First-principles data

formula & space group & system & method & result & measured \\
\hline
CsRh₂Se₂(101) slab & No. 139 & - & GGA-PBE & surface energy 0.2 J/m2 & - \\
TlCaCl₃ & No. 63 & - & r2SCAN+rVV10 & net moment 0.0 μB/atom & - \\
Hg₃O₂Cl₂ & No. 14 & - & HSE & computed least direct gap 1.34 eV & - \\
ThCr2Si2-type BaCo2As2 & I4/mmm & no spin & r²SCAN & computed band gap 0.0 eV & BaCo2As2 (I4/mmm): band gap = 0 eV (metallic, no gap) \\
La2SbO2 & Cmce & - & r²SCAN & energy of formation -3.0 eV/atom & - \\
NaYSi(010) slab & No. 63 & - & r2SCAN+rVV10 & work function 2.9 eV & - \\
Ru₂GaGe(100) slab & No. 123 & - & RPBE & adsorption energy of H by RPBE -0.26 eV; adsorption energy of CH3 by RPBE 0.92 eV; adsorption energy of H less that of CH3 by RPBE -1.18 eV & - \\
Ge₅O₆F₈ & No. 12 & - & r2SCAN+rVV10 & net moment 0.0 μB/atom & - \\